Simulation summary

formula; symmetry; case; method; calculated bandgap [eV]; experiment
monoclinic Pb3Sn2Si3; Pm; -; HSE06; 0.00; -
hexagonal perovskite rubidium nickel chloride; -; -; HSE06; 4.01; -
orthorhombic NaSi2N3; Cmc21; -; HSE06@PBE; 5.71; -
monoclinic Sn4Cu3Au(010) surface; C2/m; 8.5 Å slab; LDA; 0.00; -
monoclinic yttrium tantalate(001) surface; P21; 5.4 Å slab; r2SCAN; 2.88; bulk YTaO4 (P2/c): band gap 5.1 eV (powder, absorption edge and luminescence excitation)
B1 magnesia(110) surface; -; 9.0 Å slab; PBE0@PBE; 4.32; bulk MgO (cubic, Fm-3m): band gap 7.5 eV
trigonal InAlAg2O4; P-31m; -; HSEsol; 2.24; -
trigonal NiPdCo(11-20) surface; P3m1; 6.5 Å slab; revPBE; 0.00; -
monoclinic germanium diselenide; C2/c; -; HSE06@PBE; 1.87; GeSe2 (amorphous): optical gap 2.18 eV (298 K, Tauc gap)
monoclinic ordered W0.5Mo0.5O3; Pm; 2D sheet, 2 ML; HSE06@PBE; 2.23; -
Mg2Hg2Se3S; Fmm2; -; GW (G₀W₀@PBE); 1.36; -
tetragonal silver sulphide; P43212; -; r2SCAN; 0.17; Ag2S (P21/c): band gap 1.14 eV